Simulation summary

Task: estimate the r²SCAN result for O28S8SiSr2 in P21/c.
Answer: volume 14.3 Å³/atom

Task: estimate the r²SCAN result for Sr8MgIn2 in Immm.
Answer: volume 41.9 Å³/atom

Q: What does r²SCAN give for CCoPdY2 in P4/mmm?
A: The volume is 17.7 Å³/atom.

Q: What does r²SCAN give for Ca5Ga2Ge5 in C2/m?
A: The volume is 23.8 Å³/atom.

Task: estimate the r²SCAN result for ZrPd2Au in Pmmn.
Answer: volume 16.8 Å³/atom

Task: estimate the r²SCAN result for Li2La2Si3 in Cmcm.
Answer: volume 21.1 Å³/atom

Experimentally, B2Co3Dy (P6/mmm) has a volume of 11.02 Å³/atom (diffraction).
Task: estimate the r²SCAN result for B2Co3Dy in P6/mmm.
Answer: volume 10.7 Å³/atom

In experiments on TaTe2 (C2/m), the volume is 26.32 Å³/atom (diffraction).
Task: estimate the r²SCAN+rVV10 result for tantalum(IV) telluride (TaTe2) in Fmm2.
Answer: volume 28.0 Å³/atom